* rock-salt YP in Fm-3m: DFT-r2SCAN volume 23 Å³ per atom [lab value: volume 22.69 Å³/atom (diffraction)]
* SnSb2Te4, isolated sheet, isotropic in-plane strain of +2.4%: DFT-PBEsol electron affinity 4.7 eV
* layered perovskite Ti3La2Li2O10: DFT-PBEsol calculated smallest direct gap 2.200 eV [lab value: band gap 3.64 eV (powder)]
* δ-CuTi, uniaxially strained by +1.2% along [100]: DFT-PBEsol volume 14 Å³ per atom [lab value: unstrained CuTi (P4/mmm): volume 14.08 Å³/atom (diffraction)]
* ReW3 in #71, uniaxially strained by -0.8% along [010]: DFT-r2SCAN lattice constant a 3.160 Å, lattice constant b 4.425 Å, lattice constant c 8.939 Å, density 19.60 g/cm³, mean distance to the nearest neighbour 2.719 Å, shortest distance from W to its first shell of neighbours 2.719 Å
* Mo3ZrC2N2 in #164: DFT (LDA) density of states within about 0.2 eV of the Fermi level 0.387 states/eV per atom
* IrCu in P-6m2, +2.25% biaxial strain in the (0001) plane: DFT-PBEsol volume 13 Å³ per atom
* ordered Sn0.25Ge0.75Se0.25S0.25Te0.5 in #6: DFT-PBE formation energy -0.2 eV per atom
* wurtzite-derived zinc silicon nitride: DFT-PBEsol volume 10 Å³ per atom
* AlTi3C in #221: revPBE (remark: without LO-TO splitting) highest zone-center phonon frequency 674 cm⁻¹
* GeSe, sheet, +2.25% uniaxial strain along a shortest lattice vector, other dimensions held: DFT-PBE calculated smallest direct gap 1.190 eV
* Mo2WCr3N6 in #8: DFT-PBEsol density of states within about 0.4 eV of the Fermi level 0.647 states/eV per atom
* ordered ScSbSe0.5S0.5Te2 in #44: DFT-PBEsol volume 27 Å³ per atom
* silicon(IV) selenide in #72: DFT (LDA) (remark: doubtful: it relaxed to a cell whose proportions differ from the given one's by over 8%) volume 26 Å³ per atom [lab value: volume 28.28 Å³/atom (diffraction)]
* AuLi2 in #140: PBE+D3(BJ) volume 17 Å³ per atom
* ordered Sc0.4In0.2Al0.4N in #166: DFT-PBE mean electron effective mass 0.54 electron masses
* ZnN4H8Br2 in #12, under biaxial strain of +2% in the (001) plane: DFT-PBEsol mean electron effective mass 0.57 electron masses
* Zn4Mg2S5Se in #156: revPBE (remark: doubtful: it includes the strain energy of another functional's geometry) formation energy -0.9 eV per atom
* indium gallium zinc oxide in #160, [0001] axis strained by +3%, remaining dimensions unchanged: DFT-PBE calculated band gap 1.2 eV [lab value: unstrained InGaZnO4 (phase not stated): band gap 3.4 eV]
* CoNi3Si4 in Pmc21, +0.8% biaxial strain in the (001) plane: DFT-r2SCAN density of states within about 0.4 eV of the Fermi level 0.286 states/eV per atom
* ordered W0.5Mo0.5S2 in #187: r2SCAN+D3(BJ)-ATM (remark: without LO-TO splitting) highest zone-center phonon frequency 473 cm⁻¹
* CaH2 in Fm-3m, at 1.5 GPa: DFT-PBEsol volume 12 Å³ per atom [lab value: CaH2 (Pnma) at ambient pressure: volume 12.23 Å³/atom (293 K, diffraction)]
* Ni8GeSi7 in Cm, -1.5% biaxial strain in the (001) plane, other dimensions held: DFT-PBEsol mean distance to the nearest neighbour 2.258 Å, shortest distance from Ni to its first shell of neighbours 2.241 Å, longest distance from Ni to its first shell of neighbours 2.715 Å
* AlGaInN3 in #156, uniaxially strained by +1.2% along [0001]: DFT-PBEsol volume 12 Å³ per atom
* NiAs-type chromium monoantimonide, FM: DFT-PBE density of states within about 0.4 eV of the Fermi level 0.573 states/eV per atom, spin polarisation near the Fermi level 33.69 %, largest spin moment on one atom 2.655 μB [lab value: CrSb (hexagonal, P63/mmc): ordered moment 2.7 μB (for Cr, neutron diffraction)]
* Cu3Au-type SnPt3: PW91 (remark: without LO-TO splitting) highest zone-center phonon frequency 162 cm⁻¹
* SnSeTe in #156: optB88-vdW volume 29 Å³ per atom
* ordered ZnS0.25Se0.5Te0.25 in #156: DFT-PBE calculated smallest direct gap 0.379 eV
* Co4Mn4CN in #123: DFT (LDA) density of states at the Fermi level 1.240 states/eV per atom, spin polarisation near the Fermi level -20.07 %, largest spin moment on one atom 1.302 μB
* BiBa4As in #63: DFT-PBE density of states within about 0.4 eV of the Fermi level 0.611 states/eV per atom
* rhodochrosite (manganese(II) carbonate), under biaxial strain of -3% in the (0001) plane: LAK largest spin moment on one atom 4.556 μB [lab value: unstrained MnCO3 (calcite, R-3c): ordered moment 5 μB (for Mn)]
* trigonal dilithium hexafluorozirconate: WC (remark: doubtful) mean electron effective mass 4.83 electron masses